AgRu₂P₃ in Pnma
functional: r²SCAN+rVV10
volume: 15 Å3/atom

RuWSi in Pnma
functional: DFT (r2SCAN)
theoretical density: 12.50 g/cc
energy relative to competing phases: 141 meV per atom
cohesion energy: 6.61 eV/atom
density of states at the Fermi level: 0.31 per eV per atom

Pt3AgO in Pmmm
functional: DFT (r2SCAN)
remark: the magnetic order is undecided
total magnetic moment per atom: 0.1 μB per atom

Al₂ZnMn₂Mo₂B₂ in Cmmm
functional: DFT (r2SCAN)
bulk modulus B0: 152 GPa

Nb12CrGa5C6 in Amm2
functional: DFT (r2SCAN)
total magnetic moment per atom: 0.0 μB per atom

NiNdO₂ in P4/mmm
functional: DFT (r2SCAN)
remark: 4f moments left out
total magnetic moment per atom: 0.0 μB per atom

Ba3Sr2La10Al6Mo4O35 in Immm
functional: DFT (r2SCAN)
largest atomic magnetic moment: 1.22 Bohr magnetons
magnetic polarization J: 0.00 T
min(E_non-FM) − EFM: -401 meV per magnetic atom

(101̄1) trigonal strontium digermanide surface
functional: DFT (r2SCAN)
surface energy γ: 0.7 J m⁻²

Mn₄MoTi₃ in Im3̄m
functional: DFT (r2SCAN)
total magnetic moment per atom: 0.2 μB per atom

Mo₂Ti₃C₃N₂ in P6₃/mmc
functional: DFT (r2SCAN)
orientationally averaged coefficient of linear thermal expansion αL at 300 K from fully quasiharmonic r²SCAN calculations: 6.0 10⁻⁶/K
degree of cancellation of the positive thermal expansivity contribution by negative-γ phonon modes at T = 300 K (r2SCAN meta-GGA): 0.00 %

(112̄0) BiFe₃ surface in P6₃/mmc
functional: DFT (r2SCAN)
work function φ: 4.1 eV

ZnBaGe in P6₃/mmc
functional: DFT (r2SCAN)
volume: 28 Å3/atom
experiment: volume 27.68 Å³/atom (diffraction)

PdZrF8 in P4/mmm
functional: r²SCAN+rVV10
remark: the magnetic order is undecided
total magnetic moment per atom: 0.2 μB per atom

Sc₂LaGe₃ in P1̄
functional: DFT (r2SCAN)
total magnetic moment per atom: 0.0 μB per atom

anti-CdCl2-type Cs2O in R-3m
functional: diffusion Monte Carlo on cohesion (with LDA's fixed nodes, against r²SCAN)
DMC correction to E_coh: 0.00 eV/atom

BiIn₅Se in P3̄m1
functional: r²SCAN+rVV10
volume: 30 Å3/atom

Be₂Fe₄WSi in I4/mcm
functional: DFT (r2SCAN)
total magnetic moment per atom: 1.2 μB per atom

MnLa₂SrO₆ in P2₁
functional: r²SCAN+U
largest atomic magnetic moment: 2.57 Bohr magnetons
magnetic polarization J: 0.00 T
min(E_non-FM) − EFM: -0.9 meV per magnetic atom

GaCaSb₂ in C2/m
functional: DFT (r2SCAN)
volume: 30 Å3/atom

MoMn5C2 in Cmmm
functional: DFT (r2SCAN)
formation enthalpy: 0.1 eV/atom

Ga₂SiS₅ in P1̄
functional: r²SCAN+rVV10
volume: 26 Å3/atom

TiMoSi2 in P21/m
functional: DFT (r2SCAN)
theoretical density: 5.78 g/cc
energy relative to competing phases: 128 meV per atom
cohesion energy: 5.43 eV/atom
density of states at the Fermi level: 0.49 per eV per atom

Zr₃CO₄ in Cmcm
functional: r²SCAN+rVV10
formation enthalpy: -3.0 eV/atom

Ga₂Zr₅Sb₂ in Cmce
functional: DFT (r2SCAN)
formation enthalpy: -0.8 eV/atom

Mn₃BaS₄ in P2₁/m
functional: DFT (r2SCAN)
formation enthalpy: -1.3 eV/atom

bismuth oxide in I2₁3
functional: DFT (r2SCAN)
formation enthalpy: -1.2 eV/atom
experiment: Bi2O3 (P21/c): formation enthalpy -577 kJ/mol (298 K)

IrNi₂O₅ in Pnna
functional: r²SCAN+U
formation enthalpy: -1.0 eV/atom

Mg2Cr2S5 in C2/m
functional: r²SCAN+rVV10
calculated direct gap Eg^dir: 1.32 eV

MoVScO₇ in P2₁/c
functional: r²SCAN+rVV10
formation enthalpy: -2.7 eV/atom

Pt₃Ta in Pm3̄m
functional: DFT (r2SCAN)
theoretical density: 20.32 g/cc
energy relative to competing phases: 200 meV per atom
cohesion energy: 6.82 eV/atom
density of states at the Fermi level: 1.31 per eV per atom

Mo₂MgCuN₃ in P6̄m2
functional: DFT (r2SCAN)
formation enthalpy: -0.6 eV/atom

VO2(M1) in P21/c
functional: DFT (r2SCAN)
formation enthalpy: -2.6 eV/atom
experiment: formation enthalpy -2.486 eV/atom (298 K)